| Crystal | Symmetry | Functional | Formation energy per atom [eV atom⁻¹] | observed |
|---|---|---|---|---|
| BaCuSF | Cmcm | r²SCAN | -2.27 | - |
| Li2BN2 | Immm | r²SCAN | -0.57 | - |
| orthorhombic GdCrO3 | - | r²SCAN | -3.15 | - |
| Ba2NiCoO6 | R-3m | r²SCAN | -1.92 | - |
| La3As4 | I-43d | GGA-PBEsol | -1.19 | - |
| SrCu2S2 | Fmmm | r²SCAN | -1.01 | - |
| Si3(NH3)NH4Br7 | P1 | r²SCAN+D4 | -0.58 | - |
| Lu6FeTl2 | P-62m | r²SCAN | -0.21 | - |
| (C2HN3Cl2)(Cl2) | P-1 | r²SCAN+D3 | -0.05 | - |
| CoMnFeO4 | C2/c | r²SCAN+U | -1.71 | - |
| LiFeV2O7 | C2 | r²SCAN+U | -2.23 | - |
| Cu2MnFeS4 | Pmn21 | r²SCAN | -0.58 | - |
| S2O3Br3 | C2 | r²SCAN+D4 | -0.48 | - |
| LaBe2H7 | P21/m | r²SCAN | -0.34 | - |
| Ca3TeO6 | R3 | r²SCAN | -2.59 | - |
| GdTiNbN4 | I212121 | r²SCAN | -1.44 | - |
| TlVCl3 | Pnma | r²SCAN+U+rVV10 | -1.46 | - |
| Sb2Te3 | Pmm2 | r²SCAN+D4 | 0.03 | Sb2Te3 (rhombohedral, R-3m): formation enthalpy = -56.5 kJ/mol, or -0.117 eV/atom (298 K) |
| Ni2MnAl | Fm-3m | GGA-PBE | -0.39 | Ni2MnAl (alloy, Pm-3m): formation enthalpy = -128 kJ/mol (high-temperature direct reaction calorimetry) |
| BeGaReO6 | P21 | r²SCAN+rVV10 | -2.05 | - |
| Co6S7 | R3m | r²SCAN | -0.35 | - |
| Li4MgTe3 | P-43m | r²SCAN+rVV10 | -0.81 | - |
| CeRu3Si2 | P6/mmm | r²SCAN | -0.69 | - |
| Rb3SbSe4 | I-43m | r²SCAN+rVV10 | -1.02 | - |